How well do first-principles methods describe LiCdVF6 (P-31c)?

Lattice constant c
- measured: 9.52 Å (LiCaAlF6 type)
- calculated, PBE+U: 9.727 Å

Lattice constant a
- measured: 5.13 Å (powder X-ray diffraction)
- calculated, PBE+U: 5.236 Å